Computed values

With DFT-PBEsol, we obtain for RuNi3Cu2 (P3m1) a volume of 11 Å³ per atom.
Calculations on NiAu2CuIn2 (P3m1) with PET-OMat-S (machine-learned potential) yield a volume of 17 Å³ per atom.
With DFT-r2SCAN, we obtain for SnGe4Si7 (Cm) a volume of 22 Å³ per atom.
Calculations on SnPt2S2Se4 (P3m1) (uniaxial [1-100] strain of +1.2%) with r2SCAN+D3(BJ) yield a volume of 22 Å³ per atom.
Calculations on Cd3HgS3Se (P4/mmm) with TM yield a volume of 21 Å³ per atom.
Calculations on Cu4Ni2SiGeO10 (Cm) (uniaxial [001] strain of +1.5%) with DFT-r2SCAN yield a volume of 12 Å³ per atom.
With HSE06+D3, we obtain for LiH3O2 (C2/m) ((001)-plane biaxial strain: -0.75%) a volume of 7 Å³ per atom. In the lab, unstrained LiH3O2 (C2/m) shows a volume of 7.59 Å³/atom (diffraction).
With LAK, we obtain for Ca3SO6 (R-3) a volume of 11 Å³ per atom.